Calculated properties

GGA-PBE gives SrTi2B2O7 [R32] a largest atomic spin magnetic moment of 0.795 μB.
PET-OMAD-S (machine-learned potential) predicts that TaMoN₂ [P3̄m1, No. 164] has a Voigt–Reuss–Hill shear modulus of 208.4 GPa, a polycrystalline Young's modulus (Hill) of 518.3 GPa, a single-crystal elastic constant C11 of 531.2 GPa, a single-crystal elastic constant C12 of 208.6 GPa, a single-crystal elastic constant C13 of 213.3 GPa and a single-crystal elastic constant C33 of 727.9 GPa.
PBE+rVV10L gives LaRu₃Si₂ [P6/mmm, No. 191] a cell volume per atom of 17 Å3/atom. In experiments on LaRu3Si2 (P63/m), the volume is 16.55 Å³/atom (diffraction).
SevenNet-l3i5 (machine-learned potential) gives PrSmO₃ [P2/m, No. 10] a bulk modulus B0 of 124 GPa.
GGA-PBEsol gives cubic perovskite BaMoO₃ [Pm3̄m, No. 221] (+1% biaxial strain parallel to (110)) (remark: doubtful: the k-mesh, or the interpolation on it, may be too coarse) a DOS near EF (about ±0.2 eV) of 0.381 states/eV per atom.
GGA-PBE predicts that FeCr2CSn [P4/mmm] has a theoretical density of 7.918 g cm⁻³, an average nearest-neighbor distance of 2.121 angstrom, a unit cell dimension a of 3.971 angstrom, a lattice parameter c of 3.865 angstrom and a mean Cr-site bond distance (CN = 2) of 1.985 angstrom.
GGA-PBEsol gives BeZn₃S₄ [P3m1, No. 156] a ΔEf of -0.8 eV/atom.
SevenNet-0 (machine-learned potential) predicts that ReSTe [F4̄3m, No. 216] ((001) in-plane biaxial strain of +1.5%, no out-of-plane cell relaxation) has a strain energy per atom of 3.132 meV/atom and a ⟨σ∥⟩ (tension positive) of 1.438 GPa.
SevenNet-l3i5 (machine-learned potential) gives La2NiZrO6 [P4/mmm] a cell volume per atom of 13 Å3/atom.
PBE+D3 predicts that InGa4P5 [I-4m2] has a calculated Eg (direct) of 1.229 eV.
GGA-PBEsol gives M'-lutetium tantalate [P2/c, No. 13] (+3% biaxial strain parallel to (001)) a directional harmonic mean hole mass ⟨1/mh*⟩⁻¹ of 2.178 m_e, a strain energy per atom of 13.61 meV/atom and a ⟨σ∥⟩ (tension positive) of 5.744 GPa.
PET-OMAD-S (machine-learned potential) predicts that YSc₆InN₈ [Cmmm, No. 65] has a cell volume per atom of 12 Å3/atom.
GGA-PBE gives Ge₅Si₂C₃ [R3m, No. 160] (shear strain of +1.2% between the [0001] and [112̄0] directions) an average nearest-neighbor distance of 2.067 angstrom, a minimum first-shell coordination distance d_min of Si of 1.891 angstrom and a maximum distance from Si to its first-shell neighbors of 2.073 angstrom.
GGA-PBE predicts that AuAg₈In₂Sb [Amm2, No. 38] (-1.6% biaxial strain parallel to (001)) has a maximum distance from Sb to its first-shell neighbors of 3.341 angstrom and a strain perpendicular to the (001) plane of 2.053 %.
revTPSS predicts that InGaNSb [Pm, No. 6] has a DOS near EF (about ±0.2 eV) of 0.204 states/eV per atom.
GGA-PBEsol gives lead scandium niobate (Pb₂ScNbO₆) [P4/mmm, No. 123] (remark: doubtful) an effective mass of electrons of 0.43 m_e.
r2SCAN meta-GGA gives Ba3HfZr2O9 [Amm2] (on the lattice of Ba3HfTi2O9) an average nearest-neighbor distance of 2.198 angstrom and a mean Zr-site bond distance (CN = 4) of 2.036 angstrom.
DFT-LDA predicts that PtMnSb [I4̄m2, No. 119] (remark: not the ground state) has a magnetic moment per atom of 0.0 Bohr magnetons per atom. In experiments on PtMnSb (F-43m), the saturation moment per atom is 1.36 μB (polycrystal, 100 K, magnetometry).
SevenNet-0 (machine-learned potential) predicts that Al2AsSb [R3m] (+3% uniaxial strain along [11-20]) has a lowest zone-centre optic mode frequency (negative when imaginary) of 67.63 cm^-1.
PBE+D3(BJ) predicts that WMoO4 [P-6m2] (+0.5% uniaxial strain along [1-100]) has a cell volume per atom of 11 Å3/atom.
PET-OMAD-S+D3(BJ) (machine-learned potential) predicts that Na₂TeCl₃Br₃ [R3m, No. 160] (remark: without LO-TO splitting) has an ω_max(Γ) of 269 cm^-1.
HSE06@PBE gives cubic yttria [Ia3̄, No. 206] ((001) in-plane biaxial strain of -3%, no out-of-plane cell relaxation) a calculated band-gap energy of 6.0 eV. When unstrained Y2O3 (cubic, Ia-3) is measured, the band gap is 5.6 eV.
GGA-PBE gives magnesium oxide (MgO) [Pm3̄n, No. 223] (-2% biaxial strain parallel to (001)) (remark: without LO-TO splitting) an ω_max(Γ) of 708 cm^-1. As measured, unstrained MgO (rocksalt, Fm-3m) has a highest zone-centre phonon of 396 cm⁻¹ (single crystal, 300 K, infrared spectroscopic ellipsometry).
GGA-PBEsol gives CdZn3O4 [Cm] (+1% biaxial strain in the (100) plane) (remark: doubtful: the gap is so narrow that the bands may be inverted) an effective mass of electrons of 0.07 m_e.
GGA-PBE gives K₂PtC₂ [P3̄m1, No. 164] (shear strain of +5.4% between the [112̄0] and [11̄00] directions) an effective mass of electrons of 0.25 m_e.
MACE-MPA-0 (machine-learned potential) predicts that a two-dimensional crystal of zirconium ditelluride (ZrTe₂) has a mean in-plane stiffness (2D Young's modulus) of 45.11 N/m.
GGA-PBEsol gives InScO₃ [C2/m, No. 12] (constrained to the InGaO₃ lattice) an effective mass of electrons of 0.43 m_e.
GLLB-SC predicts that GeSi₅C₆ [P3m1, No. 156] (uniaxially strained by -3% along [112̄0]) has a calculated band-gap energy of 2.4 eV.
PBE+D3 gives InBNP [P3m1, No. 156] (at 8 gigapascals) a lowest zone-centre optic mode frequency (negative when imaginary) of 126.3 cm^-1.
SCAN predicts that MnPd [C2/m, No. 12] has a DOS near EF (about ±0.4 eV) of 0.524 states/eV per atom and a largest atomic spin magnetic moment of 3.951 μB. In the lab, MnPd (P4/mmm) shows an ordered moment of 4.4 μB (for Mn, neutron diffraction).
GGA-PBE predicts that InGaAl₂P₄ [P4̄m2, No. 115] has a calculated Eg (direct) of 1.652 eV.
HSEsol gives cubic barium stannate a calculated Eg (direct) of 2.882 eV. When it is measured, the smallest direct gap is 3.57 eV (cubic perovskite, single crystal, 300 K, STEM-EELS).